First-principles data

When tetragonal trilithium phosphate [I$\bar{4}$2m, tetragonal] is calculated with r²SCAN, the average volume per atom is 9.5 Å^3/atom. Experiment gives Li3PO4 (Pnma) a volume of 9.83 Å³/atom (diffraction).
We ran BEEF-vdW on tetragonal LiAgSc$_2$Se$_4$ [I$\bar{4}$, tetragonal] and found that its average volume per atom is 27.9 Å^3/atom.
When monoclinic Mg$_4$W$_3$TeO$_{16}$ [C2, monoclinic] is calculated with GGA-PBEsol, the average volume per atom is 11.0 Å^3/atom.
We ran GGA-PBEsol on tetragonal PdAu$_4$Ag$_3$ [I4/mmm, tetragonal] and found that its average volume per atom is 16.5 Å^3/atom.
We ran r²SCAN on orthorhombic Zr$_6$MnZn$_5$ [Immm, orthorhombic] and found that its average volume per atom is 18.0 Å^3/atom.
When orthorhombic YbPdPt$_4$ [Cmmm, orthorhombic] is calculated with r²SCAN, the average volume per atom is 17.9 Å^3/atom.
We ran GGA-PBEsol on Ga4AlPSb4 [Imm2] and found that its average volume per atom is 26.8 Å^3/atom.
We ran MACE-MPA-0 (machine-learned potential) on monoclinic RbKLiAs [P2$_1$/m, monoclinic] and found that its average volume per atom is 32.7 Å^3/atom.
We ran GGA-PBEsol on tetragonal VCr$_2$Mn [I4/mmm, tetragonal] and found that its average volume per atom is 11.3 Å^3/atom.
We ran MACE-MPA-0 (machine-learned potential) on tetragonal SrMgZn [P4/nmm, tetragonal] and found that its average volume per atom is 28.2 Å^3/atom.
We ran GGA-PBEsol on PbGe3 [I-42d] and found that its average volume per atom is 26.8 Å^3/atom.
When ilmenite-type zinc metagermanate is calculated with GGA-PBEsol, the average volume per atom is 9.9 Å^3/atom.
We ran rVV10 on monoclinic copper indium diselenide [C2, monoclinic] and found that its average volume per atom is 24.2 Å^3/atom. When CuInSe2 (I-42d) is measured, the volume is 24.26 Å³/atom (diffraction).
We ran r2SCAN+D3(BJ) on trigonal Be$_6$SeS$_5$ [P31m, trigonal] and found that its average volume per atom is 16.1 Å^3/atom.
When NbPdGa [I4mm] is calculated with PET-MAD-S 1.6 (machine-learned potential), the average volume per atom is 15.5 Å^3/atom.
We ran SevenNet-l3i5 (machine-learned potential) on tetragonal CsKTeCl$_4$I$_2$ [I$\bar{4}$m2, tetragonal] and found that its average volume per atom is 38.0 Å^3/atom.